Simulation summary

Formula  Symmetry  System  Functional  Remark  Result  measured
AlZrSc$_5$Sn  Amm2, #38  -  GGA-PBEsol  -  volume 21.3 Å³/atom  -
TaWS$_5$  C2/c, #15  pressure: 3 GPa  r²SCAN  -  density of states within about 0.4 eV of the Fermi energy 0.487 states/eV per atom  -
Co$_4$Cu$_3$Pd  P-6m2, #187  -  MACE-MPA-0 (machine-learned potential)  -  volume 12.0 Å³/atom  -
NaSr$_2$Pb$_2$B$_3$N$_6$  Fmmm, #69  -  SevenNet-l3i5 (machine-learned potential)  -  E$_f$ -0.64 eV atom⁻¹  -
KZnCoH$_6$  P312, #149  pressure: 5 GPa  GGA-PBEsol  -  average electron effective mass 1.25 m_0  -
GdMnRuGe$_2$  I-4m2, #119  -  SOGGA11  -  net spin moment 0.87 μB per atom  -
Zn3Sb2  P-3m1  -  PET-OMAD-S (machine-learned potential)  -  E − E(C2/m) 18.75 meV atom⁻¹  -
VSn$_2$  Fddd, #70  -  BEEF-vdW  -  computed energy gap 0.00 eV  -
Mn$_5$Ru  Amm2, #38  -  r2SCAN+rVV10  -  density of states within about 0.2 eV of the Fermi energy 1.182 states/eV per atom  -
BaMgIn$_3$  I-4m2, #119  pressure: 2 GPa  r²SCAN  -  (V − V$_0$)/V$_0$ -4.367 %  -
Hf$_3$In$_5$  Pmmm, #47  -  GGA-PBEsol  -  density of states within about 0.2 eV of the Fermi energy 0.486 states/eV per atom  -
CaAt$_2$  P-3m1, #164  ε$_{biax}$ = +2% in the (0001) plane  LDA  -  reciprocal of the direction-averaged inverse hole effective mass 0.547 m_0  -
Sr2PbSb2  Cmc21  -  GGA-PBEsol  -  minimum optical phonon frequency ω$_{min}$ at the Γ point (imaginary modes negative) 36.85 cm^-1  -
TiSn$_3$O$_8$  Immm, #71  ε$_{biax}$ = -2% in the (001) plane  HSE06  -  average electron effective mass 1.16 m_0  -
PtNi2Ga  I-4m2  at 7.5 GPa  MACE-MPA-0 (machine-learned potential)  -  volume 12.4 Å³/atom  -
cubic Y$_2$O$_3$  -  -  GGA-PBEsol  -  volume 14.6 Å³/atom  volume = 14.91 Å³/atom (diffraction)
CoAg$_7$  Fm-3m, #225  -  GGA-PBEsol  not the ground state  net spin moment 0.19 μB per atom  -
Ni$_2$Ru$_7$  Immm, #71  -  r²SCAN  -  volume 13.0 Å³/atom  -
Mn$_3$AsCl$_2$Br  Pm, #6  ε$_{biax}$ = -1.5% in the (010) plane  LDA  -  net spin moment 2.05 μB per atom  -
Pb$_5$S$_6$  C2/m, #12  -  GGA-PBEsol  -  E$_f$ -0.40 eV atom⁻¹  -
CO$_2$  P6$_2$22, #180  -  HSE12s  -  computed energy gap 9.21 eV  -
Lu$_3$PBi$_2$  P-3m1, #164  -  MS0  -  density of states within about 0.2 eV of the Fermi energy 0.204 states/eV per atom  -
Cr$_2$TaNbC$_4$  Imma, #74  Imma-ordered, unlike-pair fraction 62%  optPBE-vdW  not the ground state; doubtful: it includes the strain energy of another functional's geometry  ΔE relative to the P2/m configuration 30.56 meV atom⁻¹  -
C$_{10}$H$_7$P$_3$  P-1, #2  -  r2SCAN+rVV10  -  average electron effective mass 0.96 m_0  -
Ga$_2$STe$_2$  Imm2, #44  ε$_{biax}$ = -1.5% in the (100) plane  GGA-PBEsol  doubtful: two programs disagree under PBEsol  reciprocal of the direction-averaged inverse hole effective mass 0.235 m_0  -
Ti2Pd3NiGe3  Amm2  +3% biaxial strain in the (001) plane, other dimensions held  rev-vdW-DF2  -  density of states within about 0.2 eV of the Fermi energy 1.033 states/eV per atom  -
KNaZn$_3$O$_4$  Cm, #8  ε$_{biax}$ = +0.75% in the (001) plane  GGA-PBEsol  doubtful  reciprocal of the direction-averaged inverse hole effective mass 1.048 m_0  -
LaGe  Cmcm, #63  -  MS-PBEl  -  density of states within about 0.2 eV of the Fermi energy 0.861 states/eV per atom; avg. Fermi velocity v$_F$ 3.149 10⁵ m/s  -
Bi$_6$S$_2$Te$_7$  C2/m, #12  ε$_{biax}$ = -4.5% in the (100) plane  evGW0@r2SCAN  -  computed energy gap 1.02 eV  -
Bi$_2$SO$_6$  Cmce, #64  -  GGA-PBEsol  -  energy at which optical absorption first reaches 10 per micrometre 2.151 eV; optical reflectivity at a wavelength of 589 nm 25.20 %; real refractive index (589 nm) 2.941; optical extinction coefficient at a wavelength of 589 nm 0.444; real refractive index (193 nm) 2.659; optical extinction coefficient at a wavelength of 193 nm 1.627  -
Pb$_5$SnS$_3$Te$_3$  P3m1, #156  ε_[0001] = +2.4%, uniaxial  GGA-PBEsol  -  volume 29.0 Å³/atom  -
Pb$_2$CdBi$_2$  I4/mmm, #139  -  LDA  -  density of states within about 0.2 eV of the Fermi energy 0.401 states/eV per atom  -